Calculated properties

- HfZrN2 (P4/mmm): GGA-PBE (remark: doubtful; without LO-TO splitting) maximum zone-center phonon frequency (no LO-TO splitting) 502 1/cm
- PdCo3Si4 (Pm): revPBE enthalpy of formation -0.44 eV per atom
- SrAu5 (P6/mmm): RPBE atomic volume 22.9 Å³ per atom; vs measured: volume 21.10 Å³/atom (diffraction)
- Ni3Cu3InBi (Pm), under biaxial strain of -0.5% in the (001) plane: GGA-PBEsol atomic volume 13.6 Å³ per atom
- MgHgIn4S8 (F-43m), under biaxial strain of +4.5% in the (110) plane: r²SCAN atomic volume 24.2 Å³ per atom
- MgCdCo2O4 (P3m1): PET-OMat-S (machine-learned potential) (remark: not the ground state) modulus of rigidity (Hill average) 25.21 GPa, Young's modulus E in the Hill approximation 70.18 GPa, elastic stiffness constant C11 138.9 GPa, elastic stiffness constant C12 90.47 GPa, elastic stiffness constant C13 86.77 GPa, elastic stiffness constant C33 169.8 GPa
- Au3Ag5 (Pm): GGA-PBEsol a-axis length 6.855 angstrom, lattice parameter b 2.852 angstrom, unit-cell parameter c 6.873 angstrom, D_calc 13.99 g/cm3, mean nearest-neighbour distance 2.852 angstrom, lattice angle β of the conventional cell 93.07 deg
- ScLuTi2O6 (P-3m1): GGA-PBE net spin moment 0.11 μB per atom
- Zr3HfO8 (Amm2): SevenNet-0 (machine-learned potential) atomic volume 11.6 Å³ per atom
- CaTiO3 (Amm2): HSE06+D3(BJ)-ATM calculated minimum direct energy gap 4.452 eV; vs measured: CaTiO3 (orthorhombic perovskite, Pnma): smallest direct gap 3.5 eV (Gamma-Gamma, approximate)
- LiCuO (Cmcm): GW (G₀W₀@LDA) calculated electronic band gap 1.84 eV
- NbW2Mo (Pmmm): GGA-PBEsol a-axis length 3.173 angstrom, lattice parameter b 4.474 angstrom, unit-cell parameter c 4.504 angstrom, D_calc 14.45 g/cm3, mean nearest-neighbour distance 2.743 angstrom, shortest center-to-vertex distance in the W coordination polyhedron 2.743 angstrom
- TiHfO4 (Cmmm): GGA-PBEsol D_calc 7.087 g/cm3, mean nearest-neighbour distance 1.982 angstrom, a-axis length 6.616 angstrom, lattice parameter b 6.665 angstrom, unit-cell parameter c 3.086 angstrom, ⟨d_NN⟩ (Hf site, 6-fold coordination) 2.062 angstrom; vs measured: TiHfO4 (Pbcn): density 7.21 g/cm³
- Ta3CN2 (C2/m): optB88-vdW density of electronic states g(E) within roughly 0.4 eV on either side of the Fermi level 0.361 states/eV per atom
- AgIn3O2 (R-3m): GGA-PBEsol calculated electronic band gap 0.00 eV
- ScInAl2O6 (R3), under biaxial strain of -1% in the (11-20) plane: MACE-MPA-0 (machine-learned potential) atomic volume 10.2 Å³ per atom
- Cu3Sn (P63/mmc), uniaxial strain ∥ [1-100]: -1.5%: LDA (remark: doubtful) density of electronic states g(E) within roughly 0.2 eV on either side of the Fermi level 0.284 states/eV per atom
- Mn6ZnGeC2 (P4/mmm), +1.5% uniaxial strain along [001]: GGA-PBE net spin moment 0.80 μB per atom
- YLuSi2O7 (C2): GGA-PBEsol shortest center-to-vertex distance in the Si coordination polyhedron 1.633 angstrom, distance from silicon to the furthest atom in its first coordination sphere 1.642 angstrom
- InGaAl2O6 (R3), +2% uniaxial deformation along [0001], cell otherwise fixed: HSE06@PBE calculated minimum direct energy gap 4.987 eV
- n = 2 Ruddlesden–Popper Sr3Ti2O7, uniaxial strain ∥ [110]: -0.8%: rigid-ion Morse (force field) strain energy 0.563 meV/atom, applied uniaxial stress (σ > 0 for tension) -1.730 GPa
- InCuS (Cmme): GGA-PBE atomic volume 28.7 Å³ per atom
- NASICON-type RbSn2P3O12: PET-MAD-S 1.6 (machine-learned potential) atomic volume 13.4 Å³ per atom; vs measured: volume 13.39 Å³/atom (293 K, diffraction)
- SmO (Fm-3m), P = 12 GPa: GGA-PBE density of electronic states g(E) within roughly 0.2 eV on either side of the Fermi level 3.175 states/eV per atom, Fermi-surface average of v_F 0.664 10⁵ m/s, spin polarisation in the vicinity of the Fermi level 94.90 %, largest single-site spin moment (m_max) 5.454 μB
- Li3CuF6 (R-3): HSE calculated electronic band gap 3.62 eV
- Co3Ni2Si10 (C2/m): r²SCAN density of electronic states g(E) within roughly 0.4 eV on either side of the Fermi level 0.197 states/eV per atom
- AlBP2 (Cmm2): rev-vdW-DF2 enthalpy of formation 0.14 eV per atom
- Ga2AlPAs2 (I-4m2): GFN1-xTB (tight binding) (remark: without LO-TO splitting) maximum zone-center phonon frequency (no LO-TO splitting) 352 1/cm
- La2FeCoSi2 (P-4m2), -1% biaxial strain in the (100) plane: r²SCAN calculated electronic band gap 0.00 eV
- Ti3NiSi4 (Pm), -0.75% uniaxial strain along [001]: LDA density of electronic states g(E) within roughly 0.2 eV on either side of the Fermi level 0.477 states/eV per atom, strain energy 0.060 meV/atom, applied uniaxial stress (σ > 0 for tension) -0.360 GPa
- FeIr3Sn4 (R3), under biaxial strain of +0.8% in the (0001) plane: RPBE (remark: not the ground state) net spin moment 0.20 μB per atom
- Na4IrO4 (I4/m), -1.2% uniaxial strain along [110]: GGA-PBE unit-cell parameter c 4.783 angstrom, D_calc 4.642 g/cm3, mean nearest-neighbour distance 2.099 angstrom, shortest center-to-vertex distance in the Ir coordination polyhedron 1.936 angstrom, distance from iridium to the furthest atom in its first coordination sphere 1.937 angstrom, mean strain normal to the load axis 0.205 %; vs measured: unstrained Na4IrO4 (tetragonal, I4/m): a = 7.184, c = 4.725 Å (300 K, powder XRD)